According to DFT (r2SCAN), Rb3Ti3O(PO4)3(P2O7) (Pca21) has an a of 18.358 Å, a lattice parameter b of 6.316 Å and a length of lattice vector c of 14.847 Å. As measured, it has a = 18.297, b = 6.304, c = 14.794 Å (orthorhombic, single crystal, 296.15 K, single-crystal XRD, on the paper's own axes). At the RPBE level, 211 MAX phase V2AlC shows a bulk modulus K of 164 GPa. Measurements on it find a bulk modulus of 152 GPa (sound velocities). At the RPBE level, chalcopyrite AgFeSe2 shows a mean atomic volume of 25.4 Å³ per atom. At the PBE+D3 level, monoclinic ordered Ba0.6Sr0.4TiO3 (C2/m) shows a theoretical direct gap E_g^dir of 1.96 eV. Experiment gives Ba0.6Sr0.4TiO3 (alloy, Pm-3m) a smallest direct gap of 3.55 eV (film, optical transmission). At the PBE+D3 level, monoclinic Pb3BiV3O12 (Cc) shows a formation energy of -1.94 eV/atom. At the HSEsol level, cubic LaIn3 (Pm-3m) shows a T_Debye of 232 K. Measurements on LaIn3 (Pm-3m) find a Debye temperature of 170 K (AuCu3 type, calorimetric, fit to heat capacity over 7-300 K). At the HSE06+D3 level, monoclinic Sn2P2Se6 (P2_1/c) shows an a of 6.699 Å, a lattice parameter b of 7.565 Å, a length of lattice vector c of 11.499 Å and an angle β between lattice vectors a and c of 124.63 deg. Experiment gives it a = 6.808, b = 7.682, c = 11.667 Å (single crystal, 293 K, single-crystal X-ray diffraction, on the paper's own axes). According to PBE0, chalcopyrite ZnGeP2 has a mean atomic volume of 20.1 Å³ per atom. Experiment gives it a volume of 20.05 Å³/atom (diffraction).